Simulation summary

FeBr3 [R-3], +2.4% biaxial strain in the (0001) plane; DFT-LDA; largest local magnetic moment (spin contribution): 3.691 μB; E_strained − E_unstrained: 5.257 meV per atom; average in-plane stress (tensile positive): 1.349 GPa [observed: unstrained FeBr3 (R-3): ordered moment = 4.9 μB (single crystal, for Fe, 4.8 K, single-crystal neutron diffraction)]
VSnS4 [P3m1, No. 156], (0001) plane strained biaxially by -0.5%; PBE+D3(BJ); largest local magnetic moment (spin contribution): 1.103 μB; E_strained − E_unstrained: 0.577 meV per atom; average in-plane stress (tensile positive): -0.840 GPa
TiCoGe [P-62m, No. 189], (0001) plane strained biaxially by +0.75%; DFT (PBE); largest local magnetic moment (spin contribution): 0.312 μB; E_strained − E_unstrained: 0.818 meV per atom; average in-plane stress (tensile positive): 1.368 GPa
CuNiF4 [Cmmm, No. 65]; DFT (PBE); largest local magnetic moment (spin contribution): 1.620 μB